DFT results

| Crystal | Space group | System | Functional | Remark | Result | experiment |
|---|---|---|---|---|---|---|
| TiSnO4 | I-4m2, no. 119 | p-type transport | HSE06 with spin–orbit coupling | - | S at carrier concentration 1e+18 cm⁻³ and T = 900 K 850 uV/K; S at carrier concentration 1e+19 cm⁻³ and T = 900 K 651 uV/K; S at carrier concentration 1e+20 cm⁻³ and T = 900 K 453 uV/K; S at carrier concentration 1e+21 cm⁻³ and T = 900 K 256 uV/K | - |
| BaSrZnAs2 | Cmc21 | - | r2SCAN+rVV10 and r2SCAN | - | largest thickness-shear coupling k² 21.3 %; largest thin-film piezoelectric coefficient e_31,f 1.43 C/m²; highest piezoelectric harvester figure of merit 11.2 GPa | - |
| C54 TiGe2 | Fddd | - | r2SCAN | - | α_a (300 K) 12.4 ×10⁻⁶ K⁻¹; axial thermal expansivity (1/b)(db/dT) at 300 K 14.0 ×10⁻⁶ K⁻¹; axial thermal expansivity α_c at 300 K 10.9 ×10⁻⁶ K⁻¹ | - |
| CuNi3O4 | Cmmm, no. 65 | - | r2SCAN+U | - | c_v at 298 K 0.535 kJ/(kg K) | - |
| In4GeS4 | Pa-3, no. 205 | p-type transport | HSE06 | - | S at carrier concentration 1e+18 cm⁻³ and T = 600 K 680 uV/K; S at carrier concentration 1e+19 cm⁻³ and T = 600 K 482 uV/K; S at carrier concentration 1e+20 cm⁻³ and T = 600 K 284 uV/K; S at carrier concentration 1e+21 cm⁻³ and T = 600 K 90 uV/K | - |
| β-HfB2O5 | - | temp. 600 K | r2SCAN | - | 50% quantile of the κ_L-weighted phonon frequency distribution for a 100 nm grain size 93 cm⁻¹; 90% quantile of the κ_L-weighted phonon frequency distribution for a 100 nm grain size 627 cm⁻¹ | - |
| Pd7Ga3 | C2/m, no. 12 | - | r2SCAN | - | palladium phonon band centre 134 cm⁻¹; gallium phonon band centre 156 cm⁻¹ | - |
| Hf2N2Se | P-3m1 | - | r2SCAN | - | c_v at 298 K 0.215 kJ/(kg K) | - |
| CdInPSe | R3m, no. 160 | - | r2SCAN and r2SCAN+rVV10 | - | largest component of the Pockels tensor 3.99 pm/V; (n³r)_max 91.6 pm/V; maximum n³r/ε with ε along the applied field 8.02 pm/V | - |
| LiAsF6·3H2O | P6_3mc, no. 186 | - | r2SCAN+rVV10 | - | convex hull distance ΔE_hull 0.0 meV atom⁻¹; cohesive energy per atom 3.72 eV atom⁻¹; volumetric mass density 2.65 g/cm^3 | - |
| SrNb4O11 | P6322 | - | r2SCAN | - | highest LO frequency of the IR-active modes 869 cm⁻¹ | - |
| ZrTi2Ni4As4 | Pm, no. 6 | electrons in the conduction band | r2SCAN with spin–orbit coupling | The undoped crystal's own electrons and holes change the coefficient by 10 μV/K or more up to 10²¹ per cm³ at 300 K, up to 10²¹ at 600 K and up to 10²¹ at 900 K, and the second set's often at heavier doping and lower temperature too. Those values hang on the overlap, and on giving electrons and holes the same relaxation time. r2SCAN can close a real gap. HSE06 gives these bands no gap | maximum PF/τ at 300 K 3.7 ×10¹⁰ W/(m K² s); maximum PF/τ at 600 K 2.7 ×10¹⁰ W/(m K² s); maximum PF/τ at 900 K 1.2 ×10¹⁰ W/(m K² s) | - |
| Zn2SnGeP4 | I-4 | - | r2SCAN | - | ε_inf 10.6; ionic contribution to the dielectric constant 2.01; index of refraction 3.25; optical birefringence 0.023; sub-bandgap reflectance 0.280; optical polarizability 30.9 Å³ per formula unit | - |
| CaFe2Ti2(PO4)6 | R3 | - | r2SCAN+U and HSE06 | - | elastic constant C15 -0.1 GPa | - |
| ordered CaZr0.5Ti0.5GeO5 | P-1, no. 2 | - | r2SCAN | - | shortest Ge–O bond length 1.74 Å; shortest Ti–O bond length 1.87 Å; shortest Zr–O bond length 2.04 Å; shortest Ca–O bond length 2.29 Å | - |
| molybdenite (MoS2) | P6_3/mmc, no. 194 | temp. 300 K | r2SCAN+rVV10 | - | κ_L,a 100 W/mK; b-direction phonon thermal conductivity k_ph 100 W/mK; κ_lat (c axis) 4.4 W/mK | thermal conductivity = 52 W/(m K) (in the basal plane, 298 K, few-layer, laser-power-dependent Raman), thermal conductivity = 3.5 W/(m K) (along c, 295 K, picosecond transient thermoreflectance) |
| ordered Mg0.5Zn0.5S | Pmn2_1, no. 31 | electrons in the conduction band | r2SCAN with spin–orbit coupling | - | largest ratio of power factor to scattering time at 900 K with a thermopower of at least 100 μV/K in magnitude 10 ×10¹⁰ W/(m K² s) | - |
| AuCN | P6mm, no. 183 | temp. 300 K | r2SCAN+rVV10 | - | median speed of the phonons responsible for heat conduction along the easiest heat-flow direction 6.9 km s⁻¹; median lifetime of heat-carrying phonons along the direction of highest thermal conductivity 3.3 ps | - |
| Ag2AsPS4 | P1, no. 1 | - | HSE06 | - | ε_inf 6.25; index of refraction 2.50; optical birefringence 0.340; sub-bandgap reflectance 0.184; optical polarizability 27.7 Å³ per formula unit | - |
| MgAl2SiN4 | I-42m | electrons | HSE06 with spin–orbit coupling | - | maximum PF/τ at 300 K 2.6 ×10¹⁰ W/(m K² s); maximum PF/τ at 600 K 8.8 ×10¹⁰ W/(m K² s); maximum PF/τ at 900 K 22 ×10¹⁰ W/(m K² s) | - |
| AsI3 | R-3, no. 148 | - | r2SCAN+rVV10 | - | average self-force constant of As 92 N/m; average self-force constant of I 54 N/m | - |
| ScNbO4 | C2/m, no. 12 | p-type transport | HSE06 with spin–orbit coupling | The holes are so heavy that they may hop rather than move in bands, which the calculation assumes | S at carrier concentration 1e+18 cm⁻³ and T = 900 K 884 uV/K; S at carrier concentration 1e+19 cm⁻³ and T = 900 K 685 uV/K; S at carrier concentration 1e+20 cm⁻³ and T = 900 K 487 uV/K; S at carrier concentration 1e+21 cm⁻³ and T = 900 K 287 uV/K | - |
| ordered Mg0.5Zn0.5Ag | Fm-3m, no. 225 | - | r2SCAN | - | highest lattice vibrational frequency 249 cm⁻¹; first moment of the normalized phonon density of states 132 cm⁻¹; Θ_D from the first moment of the phonon DOS 252 K; largest frequency gap in the phonon band structure 94 cm⁻¹; vibrational zero-point energy 24.5 meV atom⁻¹; c_v at 298 K 0.313 kJ/(kg K) | - |
| HfCo2Si2 | I4/mmm, no. 139 | - | r2SCAN | - | root-mean-square displacement of Hf along one axis at 0 K 0.031 Å; root-mean-square displacement of Co along one axis at 0 K 0.036 Å; root-mean-square displacement of Si along one axis at 0 K 0.042 Å | - |
| 15R-SiC | - | - | r2SCAN | without LO-TO splitting | maximum zone-center phonon frequency (no LO-TO splitting) 945 cm⁻¹ | highest zone-centre phonon = 965 cm⁻¹ (15R, Raman) |
| chalcopyrite ZnSiP2 | - | - | r2SCAN | - | powder SHG coefficient 44.3 pm/V; max. d_SHG (all polarizations parallel) 60.5 pm/V; Miller δ 0.072 pm/V | - |
| Ba2Sr2Bi2O | I4/mmm, no. 139 | - | r2SCAN+rVV10 | - | vibrational free energy at 50 K 19 meV atom⁻¹; vibrational free energy at 100 K 11 meV atom⁻¹; vibrational free energy at 200 K -19 meV atom⁻¹; vibrational free energy at 298 K -60 meV atom⁻¹; vibrational free energy at 600 K -232 meV atom⁻¹; vibrational free energy at 1000 K -519 meV atom⁻¹ | - |
| Sr5Sb3F | I4/mcm | - | r2SCAN with spin–orbit coupling | The undoped crystal's own electrons and holes change the coefficient by 10 μV/K or more up to 10¹⁸ per cm³ at 900 K, and the second set's often at heavier doping and lower temperature too. Those values hang on the gap, and on giving electrons and holes the same relaxation time. r2SCAN usually makes a gap too narrow. HSE06 gives these bands a gap of 0.99 eV | a-axis electrical conductivity per relaxation time σ/τ of the undoped material at 600 K 0.0023 ×10¹⁸ per Ω m s; a-axis electrical conductivity per relaxation time σ/τ of the undoped material at 900 K 0.059 ×10¹⁸ per Ω m s; undoped electrical conductivity over relaxation time along the c axis at 600 K 0.00089 ×10¹⁸ per Ω m s; undoped electrical conductivity over relaxation time along the c axis at 900 K 0.022 ×10¹⁸ per Ω m s | - |
| Ni2PdTiO6 | R3, no. 146 | - | r2SCAN+U | - | highest lattice vibrational frequency 724 cm⁻¹; highest LO phonon frequency at Γ 709 cm⁻¹; first moment of the normalized phonon density of states 369 cm⁻¹; Θ_D from the first moment of the phonon DOS 708 K; largest frequency gap in the phonon band structure 35 cm⁻¹; vibrational zero-point energy 68.7 meV atom⁻¹ | - |
| Ba2IrCu | R3m, no. 160 | - | PBEsol with spin–orbit coupling | - | plasma frequency ω_p 1.9 eV; rms electron speed at E_F 0.37 ×10⁶ m/s; spin-summed Fermi-level DOS 0.34 per eV per atom; total e–ph coupling constant 0.09; transport EPC parameter 0.09; phonon energy at which the cumulative transport electron-phonon coupling reaches half its total 8.7 meV | - |
| ZnMnCr2O6 | R3, no. 146 | temp. 300 K | r2SCAN+U | - | frequency below which phonons contribute 50% of κ_L 78 cm⁻¹; frequency below which phonons contribute 90% of κ_L 225 cm⁻¹ | - |
| AgGaOS | P2_1/c, no. 14 | - | r2SCAN | - | electron Fröhlich coupling constant 1.02; polaron binding energy E_pol (electron) 34 meV; polaron-renormalized electron effective mass 0.37 m_e; Fröhlich α (holes) 2.41; h⁺ polaron binding energy 83 meV; polaronic hole mass 2.6 m_e | - |